We ran r2SCAN meta-GGA on Ga2Al2B3N7 [R3m] and found that its electron effective mass is 0.45 m0.

When Yb$_{4}$Sb$_{2}$O [I4/mmm] (on the lattice of Yb4As2O) is calculated with r2SCAN+D4, the electron effective mass is 0.13 m0.

We ran rVV10 on C$_{6}$H$_{4}$N$_{2}$O$_{4}$ [P2$_{1}$/c] (at 1.5 GPa) (remark: doubtful) and found that its electron effective mass is 2.75 m0.

We ran DFT-LDA on Bi$_{2}$O$_{2}$Se [I4/mmm] and found that its electron effective mass is 0.17 m0. In the lab, it shows an electron mass of 0.17 m_e (tetragonal anti-ThCr2Si2 type, single crystal, in the basal plane, Shubnikov-de Haas).

We ran r2SCAN meta-GGA on CsGaSe$_{3}$ [Cc] (+1.5% shear strain between [100] and [010]) (remark: doubtful) and found that its electron effective mass is 0.99 m0.

We ran GLLB-SC on B$_{2}$SbAs [Cm] (+3% uniaxial strain along [100]) and found that its electron effective mass is 0.29 m0.

We ran v2-sregTM on ZnAs$_{2}$Te [R3m] (+1% biaxial strain in the (0001) plane) (remark: doubtful) and found that its electron effective mass is 0.17 m0.

When In$_{5}$AlP$_{5}$Sb [Pmm2] (-1% uniaxial strain along [100]) is calculated with DFT (PBEsol) (remark: doubtful: the gap is so narrow that the bands may be inverted), the electron effective mass is 0.05 m0.

When AlGaS$_{2}$Te [Pmm2] (+3% shear strain between [100] and [001]) is calculated with TM (remark: doubtful), the electron effective mass is 0.53 m0.

When C$_{14}$H$_{24}$Si$_{2}$ [C2/m] (at 1 GPa) is calculated with HISS (remark: doubtful), the electron effective mass is 1.97 m0.

We ran r2SCAN meta-GGA on H4MnO2Cl2 [C2/m] (+1.5% uniaxial strain along [001]) (remark: not the ground state; doubtful) and found that its electron effective mass is 2.11 m0.

We ran r2SCAN+rVV10 on delafossite CuInO$_{2}$ [R$\bar{3}$m] (+3.38% shear strain between [0001] and [11-20]) and found that its electron effective mass is 0.51 m0.

We ran HSE06 hybrid DFT on YScO$_{4}$ [Cm] (+1% biaxial strain in the (001) plane) and found that its electron effective mass is 1.38 m0.

We ran WC on MnTiF6 [Fm-3m] (-1.5% biaxial strain in the (111) plane) (remark: doubtful) and found that its electron effective mass is 2.51 m0.

When NaCN [Cc] (at 0.5 GPa) is calculated with optPBE-vdW, the electron effective mass is 0.98 m0.

We ran SCAN on MgLa2SiO6 [R-3] (-2.4% biaxial strain in the (0001) plane) and found that its electron effective mass is 0.68 m0.